Simulation summary

compound & space group & system & method & atomic volume [Å^3/atom] & experiment \\
\hline
BaCu4As2 & Cmmm & +2.4% biaxial strain in the (100) plane & PET-OMAD-S (machine-learned potential) & 18.5 & unstrained BaCu4As2 (R-3m): volume 18.09 Å³/atom (diffraction) \\
In5Al2As4Sb3 & R3m & - & SevenNet-l3i5 (machine-learned potential) & 30.7 & - \\
SnSSe & I2_12_12_1 & - & DFT (PBEsol) & 29.0 & - \\
AuIn2 & I4/mcm & - & r2SCAN+SOC & 22.1 & AuIn2 (Fm-3m): volume 22.91 Å³/atom (diffraction) \\